First-principles data

| crystal | space group | theory | remark | result | expt. |
|---|---|---|---|---|---|
| RbLa(CN₂)₂ | R-3m, rhombohedral | r2SCAN+rVV10 | - | net magnetic moment μ 0.00 Bohr magnetons per atom | - |
| GaGeVO₆ | C2, monoclinic | r2SCAN meta-GGA | - | net magnetic moment μ 0.00 Bohr magnetons per atom | - |
| LaCdZn | P-6m2, hexagonal | DFT (PBEsol) | - | net magnetic moment μ 0.00 Bohr magnetons per atom | - |
| scandium digermanide | Cmcm, orthorhombic | isotropic Eliashberg theory in PBEsol | - | superconducting Tc within the isotropic approximation to Eliashberg theory 0.5 K | superconducting temperature 1.3 K |
| GdOsH₆ | P2/c, monoclinic | r2SCAN meta-GGA | - | density 8.63 g/cm³; energy relative to the most stable decomposition products 185 meV/atom; cohesion energy 3.51 eV/atom; N(EF) 0.10 per eV per atom | - |
| BaAgO2 | Ama2 | r2SCAN meta-GGA | - | volume per atom 17.5 Å³ per atom | - |
| titanium(IV) oxide | Cmmm, orthorhombic | r2SCAN meta-GGA | - | volume per atom 11.2 Å³ per atom | TiO2 (P42/mnm): volume 10.40 Å³/atom (diffraction) |
| RbSc₃Bi₂Te₂ | R-3m, rhombohedral | DFT (PBEsol) | - | intrinsic resistivity at 300 K 56.5 uOhm cm | - |
| KAs₄O₆(N₃) | P6/mmm, hexagonal | r2SCAN meta-GGA | - | optical permittivity ε_opt 3.39 | - |
| RbScOF₂ | P4/mmm, tetragonal | r2SCAN meta-GGA | - | density 4.18 g/cm³; energy relative to the most stable decomposition products 118 meV/atom; cohesion energy 5.41 eV/atom | - |
| Sc₂TcAu | P4/mmm, tetragonal | r2SCAN meta-GGA | - | E_f -0.59 eV/atom | - |
| Ti2NbW3O7 | P4mm | r2SCAN meta-GGA | the magnetic order is undecided | maximum atomic magnetic moment μ_max 0.15 μ_B; spontaneous magnetization 0.04 T; magnitude of the spin polarization at the Fermi level 13 %; energy of the lowest non-ferromagnetic order relative to the ferromagnetic state -1 meV per magnetic atom | - |
| Ba₂Sr₂Ti₃GeO₁₂ | Pn-3m, cubic | DD-RSH-CAM with spin-orbit coupling | - | theoretical electronic band gap 4.72 eV | - |
| TaV₄Ru₃ | Im-3m, cubic | r2SCAN+rVV10 | - | E_f -0.31 eV/atom | - |
| Ba₃Nb₁₆O₂₃ | Cmmm, orthorhombic | r2SCAN meta-GGA | - | E_f -2.63 eV/atom | - |
| MgBe₂N₂ | P-3m1, trigonal | a calculation of effective masses (r2SCAN on HSE06's structure, without spin-orbit coupling) | - | averaged hole mass from the r2SCAN meta-GGA 1.30 mₑ; DOS effective mass of electrons mde 2.18 mₑ; electron effective mass in the lightest direction 0.47 mₑ; effective electron mass mn* in the direction of largest mass 1.36 mₑ; CB to CB+1 separation ΔE at the CBM k-point 2.33 eV; hole DOS mass 2.30 mₑ | - |